Simulation summary

1. tetragonal Y3Ni8Ge8 (P4/mmm): r²SCAN volume 15.2 Å³ per atom
2. tetragonal CaBiO2Cl (I4mm): r²SCAN+rVV10 volume 18.2 Å³ per atom
3. monoclinic CuMn2AlO6 (C2/c): r²SCAN+U volume 10.8 Å³ per atom
4. trigonal Mn6Sc2O9 (P-31m): r²SCAN volume 11.3 Å³ per atom
5. ScGe3Nb10S20 (C2/m): r²SCAN volume 19.3 Å³ per atom
6. cubic TbCu2In (Fm-3m): r²SCAN volume 17.9 Å³ per atom [lab value: volume 18.10 Å³/atom (diffraction)]
7. triclinic Sr5Ta6O20 (P-1): r²SCAN+rVV10 volume 13.7 Å³ per atom
8. monoclinic ordered CdGa0.5Al0.5AsS (P21): r²SCAN volume 23.9 Å³ per atom
9. monoclinic Gd16Cu15BO48 (C2/m): r²SCAN volume 10.9 Å³ per atom
10. ZnAlON (P41): r²SCAN volume 11.6 Å³ per atom
11. tetragonal CsTlTe2 (I4/mcm): r²SCAN+rVV10 volume 39.4 Å³ per atom
12. Ti7B4O3 (Immm): r²SCAN volume 10.1 Å³ per atom
13. orthorhombic AgW4N6 (Pmm2): r²SCAN volume 12.3 Å³ per atom
14. hexagonal Cs2Pt (P63/mmc): r²SCAN+rVV10 volume 36.0 Å³ per atom
15. inverse spinel CoFe2O4 (P4122): r²SCAN+U volume 10.6 Å³ per atom
16. hexagonal Be2ZrN2 (P63/mmc): r²SCAN volume 8.6 Å³ per atom
17. cubic MgZr12Al3 (Im-3m): r²SCAN volume 21.3 Å³ per atom
18. Ba2N (R-3m): vdW-DF-cx volume 33.2 Å³ per atom [lab value: volume 35.03 Å³/atom (293 K, diffraction)]
19. trigonal CoPt2 (P-3m1): r²SCAN volume 14.1 Å³ per atom
20. WOs (Pmma): r²SCAN volume 15.0 Å³ per atom
21. tau7-Fe2Al3Si3: r²SCAN volume 13.0 Å³ per atom [lab value: volume 13.52 Å³/atom (294 K, diffraction)]
22. monoclinic Ni3Ga2Ge3O12 (C2/m): HSE volume 10.2 Å³ per atom
23. cubic Pd4B (Pm-3m): r²SCAN volume 14.0 Å³ per atom
24. tetragonal ordered Mg0.25Hg0.5Cd0.25Ge0.5Si0.5P2 (P-4): r²SCAN volume 21.7 Å³ per atom